DFT results

When SrBi2O6 (P-31m) (+2% uniaxial strain along [11-20]) is calculated with DD-r2SCANH, the absorption edge at α = 10 μm⁻¹ is 4.076 eV, the spectral reflectance at 589 nm is 11.07 %, the refractive index at a wavelength of 589 nm is 1.997, the extinction coefficient at 589 nm is 0.000, the refractive index at a wavelength of 193 nm is 1.996 and the extinction coefficient at 193 nm is 0.536.

We ran DFT (r2SCAN) on Al2Mn6O (P-3m1, #164) (remark: doubtful) and found that its ΔE_f is -0.45 eV/atom.

When NaCl (R3m) is calculated with DFT (PBEsol), the average volume per atom is 29.3 Å³ per atom. In experiments on NaCl (Fm-3m), the volume is 21.99 Å³/atom (293 K, diffraction).

When C7H7ClO4 (P-1, #2) (at 1 GPa) is calculated with mBJ (remark: doubtful), the hole effective mass (harmonic mean over directions) is 3.823 mₑ.

When Ga2Te2ClBr (P1) (P1 order) is calculated with r2SCANh (remark: doubtful: it includes the strain energy of another functional's geometry), the ΔE relative to the Cm configuration is 0.259 meV atom⁻¹.

When ZnCd3MgS3Se2 (Cm, #8) (Cm order with 42% unlike pairs) is calculated with SevenNet-0 (machine-learned potential), the relative energy vs. the Cm ordering with 37% heteroatomic pairs is -13.58 meV atom⁻¹.

When VTa2ZrS8 (P2/m, #10) is calculated with r2SCAN+D3(BJ), the magnetic moment per atom is 0.17 Bohr magnetons per atom.

We ran r2SCAN-L on C10H6O6 (C2/c) and found that its calculated lowest direct bandgap is 2.412 eV.

When AlNiCo2 (Fm-3m, #225) is calculated with PBEsol+SOC, the D(E) averaged from about 0.2 eV below to about 0.2 eV above E_F is 1.001 states/eV per atom, the largest on-site spin moment is 0.980 Bohr magnetons and the maximum absolute local orbital moment is 0.055 Bohr magnetons.

We ran DFT (r2SCAN) on Pd3FeB4 (Pmm2, #25) (spins parallel) and found that its largest on-site spin moment is 2.202 Bohr magnetons.

We ran DFT (PBEsol) on Ni4RuCo3Si4 (Pm, #6) and found that its average volume per atom is 10.8 Å³ per atom.

We ran DFT (r2SCAN) on pyrite-type GeN2 (Pa-3, #205) and found that its CBM effective mass is 0.51 mₑ.

When YRu2Hg3 (P6/mmm) (on the lattice of YRu2Zn3) is calculated with DFT (PBEsol), the magnetic moment per atom is 0.00 Bohr magnetons per atom.

We ran evGW0@r2SCAN on CdCuAgSiS4 (I-4, #82) and found that its calculated bandgap energy is 1.82 eV.

We ran BLYP on FeSnPb (Ima2) (spins alternating (001) planes) and found that its magnetic moment per atom is 0.00 Bohr magnetons per atom.

When ZrSe2 (R-3m) is calculated with HSE06+D3(BJ), the calculated lowest direct bandgap is 1.878 eV. As measured, ZrSe2 (P-3m1) has a smallest direct gap of 1.61 eV.

We ran TM on ZnSiS (P3m1) (remark: doubtful: it includes the strain energy of another functional's geometry) and found that its ΔE_f is 0.00 eV/atom.

When AuCs5O2Te (P4/mmm, #123) (+1.5% uniaxial strain along [001]) is calculated with DFT (PBEsol), the calculated bandgap energy is 1.17 eV.

We ran r2SCAN+D3(BJ) on C2H12F6N2Si (C2/c) and found that its lowest q = 0 optical phonon frequency ν_opt (minus sign if imaginary) is -44.89 1/cm.

When SiZrGe2O8 (P-42m) is calculated with DFT (PBEsol), the ΔE_f is -2.31 eV/atom.

We ran MACE-MPA-0 (machine-learned potential) on antiperovskite Cu4N (Pm-3m, #221) and found that its lowest q = 0 optical phonon frequency ν_opt (minus sign if imaginary) is 92.05 1/cm.

We ran DFT (r2SCAN) on Cu2Ni8Mn (C2/m, #12) and found that its magnetic moment per atom is 0.79 Bohr magnetons per atom.

We ran MACE-MPA-0 (machine-learned potential) on Al3Ni2Co2Hf (P-4m2, #115) and found that its average volume per atom is 12.9 Å³ per atom.

When PtCo7 (Fm-3m, #225) (+3% biaxial strain in the (001) plane, other dimensions held) is calculated with rMGGAC (remark: doubtful: the cells may be in different spin or electronic states, so their differences needn't come from the stated change), the magnetic moment per atom is 1.73 Bohr magnetons per atom.

When Hf4SnS9Se (P3m1) is calculated with SCAN, the CBM effective mass is 0.56 mₑ.

We ran DFT (r2SCAN) on Rh3PtCo4 (R3m, #160) (remark: doubtful) and found that its ΔE_f is 0.03 eV/atom.

When CuAcF6 (R-3m, #166) is calculated with SevenNet-l3i5+D3(BJ) (machine-learned potential) (remark: not the ground state), the c11 is 162.3 GPa, the c12 is 79.32 GPa, the c13 is 77.55 GPa, the c33 is 212.8 GPa and the c44 is 31.62 GPa.

When V2PtSe6 (C2/m, #12) (spins ferromagnetic) is calculated with OFR2 (remark: doubtful: it includes the strain energy of another functional's geometry), the ΔE_f is -0.64 eV/atom.

We ran DFT (PBEsol) on CoRh3Ru4 (Pm, #6) (-0.8% biaxial strain in the (001) plane) and found that its calculated bandgap energy is 0.00 eV.

We ran DFT (PBEsol) on Al2CoFe5 (Pbam, #55) (on the lattice of Fe5CoGa2) and found that its calculated bandgap energy is 0.00 eV.

When TiSi3O8 (P2/m, #10) (+0.5% biaxial strain in the (001) plane) is calculated with SevenNet-0 (machine-learned potential), the average volume per atom is 8.7 Å³ per atom.

We ran MVS on PtCo2 (C2/m, #12) (spins up-up-down-down) and found that its magnetic moment per atom is 0.00 Bohr magnetons per atom.